Computed values

PBEsol run on CoAsS in P213 finished: atomic volume = 14 Å3/atom [measured: CoAsS (Pca21): volume 14.49 Å³/atom (diffraction)]
HSE06 run on PdCuSn4 in Fmmm, Ag substituting for Cu, 1 in 4 finished: substitutional energy = 0.0 eV
optB88-vdW run on V14WMo in Cmmm, neutral V vacancy (site 5 of 6), 32-atom cell finished: DOS near EF (about ±0.4 eV) = 1.454 states/eV per atom
HSE12 run on Tc2P3, slab cut parallel to the (100) plane, approximately 10 Å thick finished: DOS near EF (about ±0.2 eV) = 0.309 states/eV per atom
r²SCAN+D3(BJ)-ATM run on Sc4CSn2 in I4/mmm, tetragonal, (001)-oriented surface, film 22.2 angstroms in thickness finished: electron work function = 3.6 eV
HSE06 run on ScRh4Ga3 in Pmmm, neutral Rh vacancy (next to 4 Ga and 4 Sc), 32-atom cell, from the pure elements (remark: doubtful: it includes the strain energy of another functional's geometry) finished: E_f = 2.1 eV
HSEsol+SOC run on RbMgSb in P4/nmm, tetragonal, (100)-oriented surface, film 17.0 angstroms in thickness finished: electron affinity (EA) = 2.3 eV
HSE06 run on Sr2BiF2, slab cut parallel to the (101) plane, ~8 Å thick, indexed on the ordered crystal's axes, outermost F replaced by Cl (remark: doubtful: this k-mesh is coarse for a metal) finished: electron work function = 2.8 eV
HSE06 run on Ba2MgO3 in C2/c, monoclinic finished: shortest interatomic distance = 1.942 Å
r2SCAN run on ZrRhAl5 in P4/mmm, tetragonal, Zn_Al (12-fold site), 10% Zn substitution finished: cell parameter a = 4.170 Å, c lattice constant = 6.733 Å, avg. dopant–NN distance (12 neighbors) = 2.901 Å, lattice volume change on a per-atom basis = -0.675 %
optB86b-vdW run on Ga3Al2N2As3 in Cm, neutral Ga vacancy (site 3 of 3), 40-atom cell, from the pure elements (remark: doubtful: it includes the strain energy of another functional's geometry) finished: E_f = 1.9 eV
HSE06 run on LaZrN2 in R-3m, rhombohedral, C_N, 1 in every 14 substituted finished: substitutional energy = 2.5 eV
SCAN+rVV10 run on V5Mo in Cmmm finished: DOS near EF (about ±0.4 eV) = 1.340 states/eV per atom
HSE12 run on CaAu3Zn3 in P63/m, hexagonal, (0001)-oriented surface, film 4.2 angstroms in thickness (remark: doubtful) finished: computed smallest direct gap = 0.578 eV
LDA run on IrRhAl6 in C2/m, monoclinic (remark: doubtful: it includes the strain energy of another functional's geometry) finished: alloy formation enthalpy from the P63/mmc parent compounds IrAl3 and RhAl3 = 2.279 meV/atom
SevenNet-l3i5 (machine-learned potential) run on hawleyite (CdS), Si_S, 1 in every 16 substituted finished: substitutional energy = 3.2 eV